{"compound": "B2 Lu1 O6 Sc1", "space_group": "No. 148", "method": "r²SCAN", "calculated density [g/cc]": 5.243, "avg. NN distance rNN [angstrom]": 1.541, "lattice parameter a [angstrom]": 4.851, "unit-cell parameter c [angstrom]": 15.74, "average distance d_avg from Lu to the 6 nearest atoms [angstrom]": 2.245, "average distance d_avg from Sc to the 6 nearest atoms [angstrom]": 2.126}
{"compound": "Al2 Sr1 Y1", "space_group": "No. 225", "method": "r²SCAN", "calculated density [g/cc]": 3.601, "avg. NN distance rNN [angstrom]": 3.256, "lattice parameter a [angstrom]": 7.519, "average Al-site bond length (8 nearest neighbors) [angstrom]": 3.256}
{"compound": "Mo2 O8 Pb1 Sn1", "space_group": "No. 4", "method": "HSE06", "calculated density [g/cc]": 5.028, "avg. NN distance rNN [angstrom]": 1.833, "lattice parameter a [angstrom]": 7.527, "lattice constant b [angstrom]": 7.516, "unit-cell parameter c [angstrom]": 7.543, "β (conventional cell) [°]": 91.23}
{"compound": "Br2 Fr2 I1 K1", "space_group": "No. 12", "method": "r²SCAN", "calculated density [g/cc]": 4.322, "avg. NN distance rNN [angstrom]": 3.599, "lattice parameter a [angstrom]": 27.23, "lattice constant b [angstrom]": 5.158, "unit-cell parameter c [angstrom]": 8.940, "β (conventional cell) [°]": 109.2}
{"compound": "Ag1 Cd1 Cs1 Se2", "space_group": "No. 67", "method": "r²SCAN", "calculated density [g/cc]": 5.392, "avg. NN distance rNN [angstrom]": 2.776, "lattice parameter a [angstrom]": 6.554, "lattice constant b [angstrom]": 14.73, "unit-cell parameter c [angstrom]": 6.522, "average distance d_avg from Ag to the 2 nearest atoms [angstrom]": 2.481}
{"compound": "PtN2 (platinum pernitride)", "space_group": "No. 205", "system": "(001)-plane biaxial strain: +2.4%", "method": "r²SCAN", "calculated density [g/cc]": 12.69, "avg. NN distance rNN [angstrom]": 1.638, "shortest bond length from N to its first coordination sphere [angstrom]": 1.416, "longest N bond length in the first coordination shell [angstrom]": 1.416, "strain along the (001) plane normal [%]": -0.555}
{"compound": "Al4 As4 Ga2 N1 P1", "space_group": "No. 8", "method": "r²SCAN", "calculated density [g/cc]": 4.105, "avg. NN distance rNN [angstrom]": 2.209, "lattice parameter a [angstrom]": 6.631, "lattice constant b [angstrom]": 11.53, "unit-cell parameter c [angstrom]": 6.625, "β (conventional cell) [°]": 109.0}
{"compound": "Au1 B2 Ir2 Sc1", "space_group": "No. 65", "method": "r²SCAN", "calculated density [g/cc]": 13.17, "avg. NN distance rNN [angstrom]": 2.326, "lattice parameter a [angstrom]": 5.395, "unit-cell parameter c [angstrom]": 3.292}
{"compound": "CeAu2Al", "space_group": "Fm-3m", "method": "PBEsol", "calculated density [g/cc]": 11.48, "avg. NN distance rNN [angstrom]": 2.976, "lattice parameter a [angstrom]": 6.873, "average Al-site bond length (8 nearest neighbors) [angstrom]": 2.976}
{"compound": "Ba1 O3 Pd1", "space_group": "No. 194", "method": "r²SCAN", "calculated density [g/cc]": 6.536, "avg. NN distance rNN [angstrom]": 2.184, "lattice parameter a [angstrom]": 5.702, "unit-cell parameter c [angstrom]": 5.264, "shortest interatomic distance involving Pd [angstrom]": 2.017}
{"compound": "Ca8 Co1 Pt1", "space_group": "No. 225", "method": "r²SCAN", "calculated density [g/cc]": 2.731, "avg. NN distance rNN [angstrom]": 3.001, "lattice parameter a [angstrom]": 11.18, "average distance d_avg from Co to the 6 nearest atoms [angstrom]": 2.752, "average distance d_avg from Pt to the 6 nearest atoms [angstrom]": 2.839}
{"compound": "RbVCl3", "space_group": "P63/mmc", "experiment": "a = 7.051, c = 5.985 Å (diffraction)", "method": "HSE06", "remark": "not the ground state", "calculated density [g/cc]": 2.934, "avg. NN distance rNN [angstrom]": 2.709, "lattice parameter a [angstrom]": 7.135, "unit-cell parameter c [angstrom]": 6.233, "average Rb-site bond length (12 nearest neighbors) [angstrom]": 3.684}